1. BaSrF2I2, sheet: PBE0@PBE calculated band gap 6.3 eV
2. GeBi2Te4 in R3m, rhombohedral: rev-vdW-DF2 volume 33 Å³ per atom [experiment: GeBi2Te4 (R-3m): volume 29.61 Å³/atom (diffraction)]
3. Ti4CN3 in P4/mmm, (110) surface, 4.2 Å film: WC (remark: doubtful: it includes the strain energy of another functional's geometry) surface energy 1.8 J/m²
4. IrPtGeSi in P2_1/m, monoclinic, (010) surface plane, 5.4 Å film: CHGNet 0.3.0 (machine-learned potential) surface energy 0.9 J/m²